monoclinic K3Ca2Y3Se8 (Pm) by r2SCAN+rVV10 -> V/N 28 Å³/atom
orthorhombic TbHO (Pnma) by r²SCAN -> V/N 13 Å³/atom
monoclinic Li2Cu2GeO5 (C2) by r²SCAN -> V/N 11 Å³/atom
orthorhombic NaFeO2 (sodium ferrite) (Ima2) by BEEF-vdW -> V/N 15 Å³/atom [measured: NaFeO2 (Pna21): volume 13.60 Å³/atom (diffraction)]
triclinic Hg5Al2I2Br6 (P-1) by r2SCAN+D4 -> V/N 34 Å³/atom
Sb2S3 (Cm) by HSE06+D3 -> V/N 25 Å³/atom [measured: Sb2S3 (Pnma): volume 24.38 Å³/atom (293 K, diffraction)]
monoclinic SrLaI4 (C2/c) by r2SCAN+rVV10 -> V/N 39 Å³/atom [measured: volume 38.87 Å³/atom (diffraction)]
cubic BaNiO3 (barium nickelate) (Pm-3m) by r2SCAN+U -> V/N 12 Å³/atom [measured: BaNiO3 (P63mc): volume 13.20 Å³/atom (diffraction)]
Sr3AsN (Pnma) by PBE -> V/N 27 Å³/atom
orthorhombic BiI3 (bismuth iodide) (Pnma) by PBE -> V/N 55 Å³/atom [measured: BiI3 (R-3): volume 42.23 Å³/atom (diffraction)]
orthorhombic ErVB4 (Cmmm) by PBE -> V/N 10 Å³/atom [measured: ErVB4 (Pbam): volume 9.90 Å³/atom (293 K, diffraction)]
high-temperature clinoenstatite (magnesium metasilicate) (C2/c) by HSE06 -> V/N 11 Å³/atom [measured: MgSiO3 (Pbca): volume 10.41 Å³/atom (diffraction)]